Calculated properties

With PBEsol, we obtain for WCo3Al2 (P4/mmm) (remark: without LO-TO splitting) an ω<sub>max</sub>(Γ) of 392 cm^-1.
With HSE06, we obtain for CuMgRbSe<sub>2</sub> (Cmme) a calculated minimum direct band gap of 3.327 eV.
Calculations on Ag<sub>2</sub>SrSi<sub>2</sub> (I4/mmm) with PBEsol yield a mean atomic volume of 19.5 Å³ per atom. In experiments on it, the volume is 20.11 Å³/atom (diffraction).
With r2SCAN, we obtain for CsCaP (P4/nmm) (-1% biaxial strain in the (001) plane) a (001) out-of-plane strain of 0.870 %.
With PBEsol, we obtain for Ga<sub>2</sub>Ni<sub>2</sub>LaMg (P-3m1) a density of electronic states g(E) within roughly 0.2 eV on either side of the Fermi level of 0.623 states/eV per atom, a G<sub>Hill</sub> of 39.77 GPa, a polycrystalline Young's modulus (Hill) of 104.2 GPa, a second-order elastic constant C<sub>11</sub> of 173.7 GPa, a second-order elastic constant C<sub>12</sub> of 64.70 GPa and a second-order elastic constant C<sub>13</sub> of 53.56 GPa.
Calculations on Cd2Sn2AsBiSb2 (C2) with r2SCAN yield a formation energy of -0.08 eV/atom.
Calculations on hexagonal ZnTe (P6<sub>3</sub>mc) with optB88-vdW yield a calculated minimum direct band gap of 0.999 eV. Experimentally, ZnTe (P63mc) has a band gap of 2.3 eV (nanostructure, micro-photoluminescence of single nanowires at room temperature).
Calculations on Nb<sub>2</sub>Ti (P6<sub>3</sub>/mmc) with HSE06 yield a density of electronic states g(E) within roughly 0.4 eV on either side of the Fermi level of 0.900 states/eV per atom and a highest Γ-point phonon frequency of the simulation cell of 315.6 cm^-1.
With PBEsol on HSE06 bands with spin–orbit coupling, we obtain for argutite (GeO<sub>2</sub>) (-2% uniaxial strain along [001]) an isotropically averaged electron mobility μ<sub>e</sub> at room temperature of 364.9 cm²/(V s), a μ<sub>n</sub> (∥ stress, 300 K) of 455.1 cm²/(V s) and a mean electron mobility transverse to the applied stress at room temperature of 319.8 cm²/(V s).
Calculations on Sr3NF3 (P21/m) with PBEsol yield an average electron effective mass of 0.44 m0.
Calculations on Sc2Ge (P63/mmc) with PBEsol yield a mean atomic volume of 19.0 Å³ per atom.
With PBEsol, we obtain for WSr<sub>2</sub>CO<sub>6</sub> (P-1) a calculated density of 6.523 g cm⁻³, an average nearest-neighbor distance ⟨d<sub>NN</sub>⟩ of 2.052 angstrom, a lattice parameter a of 5.472 angstrom, a b-axis lattice constant of 5.472 angstrom, a lattice parameter c of 5.540 angstrom and a mean bond length between the C site and its 6 nearest neighbours of 2.023 angstrom.